crystal  space group  case  method  remark  result  lab value
NaBaAgSnS4  I-4  -  PBEsol+D3(BJ)  -  calculated width of the largest electronic gap close to E_F 1.102 eV; calculated highest occupied to lowest unoccupied eigenvalue gap 1.102 eV  -
In2Ga3Al3Sb8  P1  neutral In-on-Al antisite (site 2 of 3), 32-atom cell  hybrid DFT (HSE06)  -  calculated width of the largest electronic gap close to E_F 0.725 eV; calculated highest occupied to lowest unoccupied eigenvalue gap 0.725 eV  -
CsCuS4  P212121  Se substituting for S (next to 1 Cu and 1 S), 1 in 32  hybrid DFT (HSE06)  -  calculated width of the largest electronic gap close to E_F 2.801 eV; calculated highest occupied to lowest unoccupied eigenvalue gap 2.801 eV  -
KNbO3  Amm2  Sr substituting for K, 1 in 6  hybrid DFT (HSE06)  -  calculated width of the largest electronic gap close to E_F 2.969 eV; calculated highest occupied to lowest unoccupied eigenvalue gap 0.000 eV  -
SbTeI  C2/m  bromine at the tellurium position (Br(Te)), 1 of 12 replaced  HSE06+D3(BJ)  -  calculated width of the largest electronic gap close to E_F 1.030 eV; calculated highest occupied to lowest unoccupied eigenvalue gap 0.000 eV  undoped SbTeI (phase not stated): optical gap = 1.25 eV (along c, E parallel to c)
chalcopyrite-type ZnSiP2  -  -  HSEsol+SOC  -  calculated width of the largest electronic gap close to E_F 1.863 eV; calculated highest occupied to lowest unoccupied eigenvalue gap 1.863 eV  band gap = 2.2 eV (approximate value)
In2GaAlP4  Amm2  -  hybrid DFT (HSE06)  -  calculated width of the largest electronic gap close to E_F 1.933 eV; calculated highest occupied to lowest unoccupied eigenvalue gap 1.933 eV  Al0.25Ga0.25In0.5P (alloy, F-43m): band gap = 2.25 eV (disordered alloy, at direct-indirect crossover composition)
RaMg2S3  Immm  bismuth at the sulfur position (Bi(S)) (6-fold site), 1 of 27 replaced  DD-r²SCANH  doubtful  calculated width of the largest electronic gap close to E_F 1.723 eV  -
Ag2CdZn3Ga2S8  P1  germanium at the gallium position (Ge(Ga)) (site 2 of 2), 1 of 4 replaced  DD-r²SCANH  -  calculated width of the largest electronic gap close to E_F 1.401 eV; calculated highest occupied to lowest unoccupied eigenvalue gap 1.024 eV; cell spin magnetic moment 1 μB; largest single-site spin moment (m_max) 0.189 μB  -
Hf2Sn2PtSe10  -  arsenic at the selenium position (As(Se)) (site 3 of 10) in a sheet, dopant: As, 5%  DFT (r2SCAN)  -  calculated width of the largest electronic gap close to E_F 0.825 eV; calculated highest occupied to lowest unoccupied eigenvalue gap 0.000 eV  -
Li4NbFe3O12  P2  neutral Li-on-Fe antisite (site 3 of 3), 40-atom cell  hybrid DFT (HSE06)  not the ground state  calculated width of the largest electronic gap close to E_F 1.030 eV; calculated highest occupied to lowest unoccupied eigenvalue gap 0.430 eV; cell spin magnetic moment 15 μB; largest single-site spin moment (m_max) 2.712 μB  -
U3O8  P-62m  Hf substituting for U, 16.7% Hf  DFT-PBEsol  -  calculated width of the largest electronic gap close to E_F 1.779 eV; calculated highest occupied to lowest unoccupied eigenvalue gap 0.000 eV  U3O8 (Amm2): band gap = 1.89 eV (film, UV-vis spectroscopy)
Cr2TiO4  C2/c  -  hybrid DFT (HSE06)  -  calculated width of the largest electronic gap close to E_F 2.950 eV; calculated highest occupied to lowest unoccupied eigenvalue gap 2.950 eV; largest single-site spin moment (m_max) 3.169 μB  -
Al7P5As2  R3m  neutral arsenic-site vacancy (V(As)) (site 2 of 2), 56-atom supercell  DFT (LDA)  doubtful: the moment doesn't fit the electron count, so bands are partly filled on this k-mesh  calculated width of the largest electronic gap close to E_F 0.477 eV; calculated highest occupied to lowest unoccupied eigenvalue gap 0.000 eV  -
MgTl2SnS4  I-42m  -  vdW-DF3-opt1  -  calculated width of the largest electronic gap close to E_F 0.665 eV; calculated highest occupied to lowest unoccupied eigenvalue gap 0.665 eV  -
MnCoO4  C2/m  -  DFT (r2SCAN)  -  calculated width of the largest electronic gap close to E_F 0.420 eV; calculated highest occupied to lowest unoccupied eigenvalue gap 0.420 eV  -